Simulation summary

hexagonal LiO [P63/mmc]
functional: PBE+D3(BJ)
mean atomic volume: 8.1 A^3/atom
experimental value: volume 8.47 Å³/atom (diffraction)

ordered WS1.75Se0.25 [Cm], sulfur-site chlorine (ClS) (site 4 of 7), 1 in 14
functional: PBE+D3(BJ)
substitution energy: 1.67 eV